Calculated properties

| formula | symmetry | case | functional | remark | result | measured |
|---|---|---|---|---|---|---|
| Sc3ZrSn2 | P-4m2 | neutral Zr vacancy, 24-atom cell | r²SCAN+SOC | doubtful: the average over energy may be far from the value at the Fermi level itself, and can even change the other way | density of states N(E) averaged over approximately EF ± 0.4 eV 0.869 states/eV per atom | - |
| LaRuSi2 | P21/m, no. 11 | Ru-site Au, site fraction 1/8 | DFT-r2SCAN | - | density of states N(E) averaged over approximately EF ± 0.4 eV 0.376 states/eV per atom | - |
| FeBiO4 | I41md, no. 109 | - | DFT-r2SCAN | - | volume 12.3 Å^3/atom | - |
| ZrPtNi4 | F-43m, no. 216 | neutral Ni on the Pt site, 24-atom supercell, elemental reference states | DFT-HSE06 | doubtful: it includes the strain energy of another functional's geometry | E_f 1.46 eV | - |
| Nb4GeC2Sb | P-6m2 | Ga substituting for Ge, 1 in 4 | mBEEF | - | density of states N(E) averaged over approximately EF ± 0.4 eV 0.454 states/eV per atom | - |
| TiV3N2 | Imma, no. 74 | - | DFT-PBEsol | doubtful: the cell and its end members may not have kept one structure | Ti2N–V2N mixing energy (P42/mnm endmembers as reference) 7.008 meV per atom | - |
| Mo5Ir4Rh | P4/mmm, no. 123 | Mo-site W (site 2 of 3), 20% W doping | DFT-r2SCAN | - | density of states N(E) averaged over approximately EF ± 0.4 eV 0.550 states/eV per atom | - |
| BaCa2P2(10-11) slab | P-3m1, no. 164 | film 14.5 angstroms in thickness | r²SCAN+D3(BJ)-ATM+SOC | - | IP 3.37 eV | - |
| Li4TeO5 | P-1, no. 2 | - | DFT-r2SCAN | - | lattice parameter a 5.100 angstrom; cell length b 5.161 angstrom; c-axis length 7.749 angstrom | a = 5.098, b = 5.175, c = 7.749 Å (on the paper's own axes) |
| BaNiCu2(11-20) slab | R3m, no. 160 | film 10.4 angstroms in thickness | DFT-HSE06 | - | density of states N(E) averaged over approximately EF ± 0.2 eV 0.391 states/eV per atom | - |
| B8 MgTe | - | Mg-site Sr, site fraction 1/24 | vdW-DF2 | - | energy of substitution -1.49 eV | - |
| cubic FeZrF6 | - | F-site O, 16.7% O doping | DFT-HSE06 | - | net spin magnetisation per cell 5 μ_B; maximum local spin moment 4.129 μ_B | - |
| LaYGeSe | R3m, no. 160 | - | DFT-PBEsol | - | K0 68 GPa | - |
| VMn3Te8 | - | neutral vanadium on the Te site (next to 3 Mn) in a sheet, 36-atom supercell, elemental reference states | DFT-r2SCAN | - | E_f 2.19 eV | - |
| Co2NiCu(11-20) slab | P3m1, no. 156 | film 4.9 angstroms in thickness | DFT-HSE06 | - | density of states N(E) averaged over approximately EF ± 0.2 eV 0.306 states/eV per atom; spin polarization ratio near the Fermi energy -11.85 %; maximum local spin moment 2.099 μ_B | - |
| TiAl6 | C2/m | neutral Al vacancy (next to 12 Al), 56-atom cell | DFT-HSE06 | - | density of states N(E) averaged over approximately EF ± 0.4 eV 0.474 states/eV per atom | - |
| Ti4Rh5Al | P4/mmm | - | DFT-PBEsol | - | K0 210 GPa | - |
| LaOBr(100) slab | P4/nmm, no. 129 | film 12.3 angstroms in thickness | DFT-r2SCAN | - | mean NN distance 2.629 angstrom; slab thickness d between the centres of the outermost atoms 10.47 angstrom; shortest nearest-neighbor distance 2.262 angstrom | - |
| Sr2PdTeO6 | C2/m, no. 12 | Sr-site Na, site fraction 1/6 | r²SCAN-L | - | net spin magnetisation per cell 1 μ_B; maximum local spin moment 0.173 μ_B | - |
| HfGeTe | - | (100) film, about 10 Å thick, with Pb for the outermost Ge | DFT-r2SCAN | - | work function 4.28 eV | - |
| Hf7C3 | R-3m, no. 166 | neutral Hf monovacancy (site 1 of 4), 30-site supercell | DFT-r2SCAN | - | density of states N(E) averaged over approximately EF ± 0.4 eV 0.614 states/eV per atom | - |
| KCO2H(010) slab | Cmcm, no. 63 | film 10.2 angstroms in thickness | BLYP | doubtful: it includes the strain energy of another functional's geometry | surface energy γ 0.21 J/m^2 | - |
| AgAl7 | R-3m, no. 166 | - | EAM (force field) | without LO-TO splitting | highest phonon wavenumber at q = 0 (without LO–TO splitting) 300 cm^-1 | - |
| LiZrNiIn | F-43m, no. 216 | neutral In on the Ni site, 32-site supercell | DFT-r2SCAN | - | average nearest-neighbor outward relaxation at the defect site 0.162 angstrom; greatest distance moved by any host atom 0.197 angstrom | - |